Benchmark for huntite-type ErAl3(BO3)4

Volume. Calculations give 9.19 Å³/atom with GGA-PBE, 8.77 Å³/atom with r²SCAN0 and 8.91 Å³/atom with r²SCAN. Measurements give 8.99 Å³/atom (296 K, diffraction).

Lattice constant c. Calculations give 7.194 Å with GGA-PBEsol. Experiment gives 7.223 Å (296 K, diffraction).

Lattice constant a. Calculations give 9.3 Å with GGA-PBEsol. Measurements give 9.283 Å (296 K, diffraction).